{"formula": "CsCr3O8", "sg": "Pnma", "xc": "r²SCAN+U", "mean atomic volume [Å³ per atom]": 15.5, "experiment": "volume = 15.12 Å³/atom (diffraction)"}
{"formula": "Zr4CSb2As", "sg": "P-3m1", "xc": "r2SCAN", "mean atomic volume [Å³ per atom]": 20.2}
{"formula": "Sc2Ni3", "sg": "Cmce", "xc": "r2SCAN", "mean atomic volume [Å³ per atom]": 14.9}
{"formula": "TlGa3I8", "sg": "C2/m", "xc": "r²SCAN+rVV10", "mean atomic volume [Å³ per atom]": 42.7}
{"formula": "Rb2Ir3NbO12", "sg": "C2", "xc": "r2SCAN", "mean atomic volume [Å³ per atom]": 14.8}
{"formula": "Sc3AgGa12", "sg": "P4/mmm", "xc": "r2SCAN", "mean atomic volume [Å³ per atom]": 17.1}
{"formula": "C4H10N12O8", "sg": "C2/c", "xc": "r²SCAN+rVV10", "mean atomic volume [Å³ per atom]": 9.6, "experiment": "volume = 10.27 Å³/atom (296 K, diffraction)"}
{"formula": "FrAcMnSe3", "sg": "Cmcm", "xc": "r²SCAN+rVV10", "mean atomic volume [Å³ per atom]": 35.4}
{"formula": "Y2ScAg", "sg": "Imm2", "xc": "r2SCAN", "mean atomic volume [Å³ per atom]": 26.5}
{"formula": "Sc6Rh5Ag", "sg": "Immm", "xc": "r2SCAN", "mean atomic volume [Å³ per atom]": 17.1}
{"formula": "CoIr5", "sg": "C2/m", "xc": "r2SCAN", "mean atomic volume [Å³ per atom]": 13.8}
{"formula": "TiTa2Mo5", "sg": "I4/mmm", "xc": "r2SCAN", "mean atomic volume [Å³ per atom]": 16.1}
{"formula": "ZrTa2Co9", "sg": "R-3m", "xc": "r2SCAN", "mean atomic volume [Å³ per atom]": 12.8}
{"formula": "Zr2TiRu3", "sg": "P4/mmm", "xc": "r2SCAN", "mean atomic volume [Å³ per atom]": 16.4}
{"formula": "BaCaPI", "sg": "R3m", "xc": "r²SCAN+rVV10", "mean atomic volume [Å³ per atom]": 34.3}
{"formula": "Nb4Mo11B20", "sg": "Immm", "xc": "r2SCAN", "mean atomic volume [Å³ per atom]": 9.8}
{"formula": "Ti3TaRu4", "sg": "I4/mmm", "xc": "r2SCAN", "mean atomic volume [Å³ per atom]": 14.7}
{"formula": "Ca3Au4Ga4", "sg": "Immm", "xc": "r2SCAN", "mean atomic volume [Å³ per atom]": 20.6}
{"formula": "Li3ReO4", "sg": "P2/c", "xc": "r2SCAN", "mean atomic volume [Å³ per atom]": 8.5}
{"formula": "C8H7ClO2Ru", "sg": "P21/c", "xc": "r²SCAN+rVV10", "mean atomic volume [Å³ per atom]": 11.5}
{"formula": "PdSn2", "sg": "Fm-3m", "xc": "r2SCAN", "mean atomic volume [Å³ per atom]": 22.7, "experiment": "PdSn2 (I41/acd): volume = 21.37 Å³/atom (diffraction)"}
{"formula": "CaPt2Si", "sg": "Pnma", "xc": "r2SCAN", "mean atomic volume [Å³ per atom]": 17.5}
{"formula": "YRhPt", "sg": "Imma", "xc": "r2SCAN", "mean atomic volume [Å³ per atom]": 18.1}
{"formula": "LiSeH·H2O", "sg": "C2/m", "xc": "r²SCAN+rVV10", "mean atomic volume [Å³ per atom]": 12.6}
{"formula": "Ti3Pt4Zn2", "sg": "C2/m", "xc": "r2SCAN", "mean atomic volume [Å³ per atom]": 15.6}
{"formula": "Y4Ag3Au", "sg": "P4/mmm", "xc": "r2SCAN", "mean atomic volume [Å³ per atom]": 23.6}
{"formula": "HfTi6Mn2", "sg": "C2/m", "xc": "r2SCAN", "mean atomic volume [Å³ per atom]": 16.0}
{"formula": "CuNi2Ge4O12", "sg": "P-1", "xc": "r²SCAN+U", "mean atomic volume [Å³ per atom]": 11.3}
{"formula": "KNi2Te3", "sg": "P-3m1", "xc": "r²SCAN+rVV10", "mean atomic volume [Å³ per atom]": 27.2}
{"formula": "Ag4InGa", "sg": "Cmcm", "xc": "r2SCAN", "mean atomic volume [Å³ per atom]": 18.1}
{"formula": "Cs2TlYbF6", "sg": "Fm-3m", "xc": "r2SCAN", "mean atomic volume [Å³ per atom]": 22.0}
{"formula": "C35H38O5", "sg": "P1", "xc": "r²SCAN+rVV10", "mean atomic volume [Å³ per atom]": 8.4}